Computed values

PET-MAD-S 1.6 (machine-learned potential) run on CdLi₂GeS₂Te₂ [Fmm2, #42] finished: heat of formation = -0.8 eV per atom
GGA-PBEsol run on ZnIn₂Zr [I4/mmm, #139] finished: directionally averaged resistivity–mean free path product = 11.19 10⁻¹⁶ Ω m², basal-plane resistivity scaling figure of merit (ρ_0λ) = 11.48 10⁻¹⁶ Ω m², bulk resistivity × MFP, c direction = 10.65 10⁻¹⁶ Ω m², VRH Poisson's ratio = 0.258, longitudinal sound velocity v_l (polycrystalline) = 4.526 km s⁻¹, isotropic aggregate V_S = 2.587 km s⁻¹
GGA-PBEsol run on Sc2InAl2N5 [C2/m] finished: bulk modulus = 209 GPa
HSE run on CdO [Fm3̄m, #225], biaxial ε_∥ = -1.5%, (110) plane (remark: without LO-TO splitting) finished: highest optical phonon frequency at Γ = 291 cm⁻¹ [experiment: unstrained CdO (rocksalt, Fm-3m): highest zone-centre phonon = 262 cm⁻¹ (infrared measurements)]
OFR2 run on PdNiAuIn [Pmmm] finished: DOS within ~0.2 eV of E_F = 0.278 states/eV per atom
PET-OMAD-S (machine-learned potential) run on Nb₂TiB₄ [Immm, #71] finished: polycrystalline shear modulus in the Voigt-Reuss-Hill approximation = 191.2 GPa, Hill Young's modulus E_H = 450.9 GPa, VRH Poisson's ratio = 0.179, longitudinal sound velocity v_l (polycrystalline) = 8.644 km s⁻¹, isotropic aggregate V_S = 5.405 km s⁻¹, elastic Debye temperature θ_D = 821.8 K
r2SCAN+D3(BJ) run on Te₂O₃F₂ [P1̄, #2], biaxial ε_∥ = +1%, (001) plane finished: lowest optical phonon frequency at Γ (imaginary shown as negative) = 76.17 cm⁻¹
AM05 run on Al4SiC4 [P63mc], +3% uniaxial strain along [1-100] finished: calculated direct band gap = 1.534 eV [experiment: unstrained Al4SiC4 (hexagonal wurtzite-type Al4SiC4, P63mc): smallest direct gap = 3.2 eV (phase modulated spectroscopic ellipsometry)]
MACE-MPA-0 (machine-learned potential) run on AlCoMoW [F4̄3m, #216] (remark: without LO-TO splitting) finished: highest optical phonon frequency at Γ = 291 cm⁻¹
LDA run on AlCu₃ [I4/mmm, #139] finished: V/N = 12 Å3/atom
r²SCAN run on chalcopyrite SnZnAs₂, pressure: 2 GPa finished: calculated band gap = 0.5 eV [experiment: SnZnAs2 (I-42d) at ambient pressure: band gap = 0.7 eV]
GGA-PBEsol run on In6Al2O [Fm-3m], on the lattice of Sc6Al2O (remark: without LO-TO splitting) finished: highest optical phonon frequency at Γ = 297 cm⁻¹
rVV10 run on ordered In₀.₅Ga₀.₅BiS [Cm, #8] (remark: without LO-TO splitting) finished: highest optical phonon frequency at Γ = 260 cm⁻¹
HSE run on Cd3ZnO4 [P-43m], +0.5% biaxial strain in the (110) plane (remark: without LO-TO splitting) finished: highest optical phonon frequency at Γ = 507 cm⁻¹
HSE03 run on RhPtMo₆ [Pm3̄, #200] finished: calculated band gap = 0.0 eV
r2SCAN+SOC run on L21 AlCo₂Nb, biaxial ε_∥ = -0.8%, (001) plane finished: net magnetic moment μ = 0.5 μB per atom [experiment: unstrained AlCo2Nb (Fm-3m): saturation moment per atom = 0.338 μB (at 4.2 or 5 K)]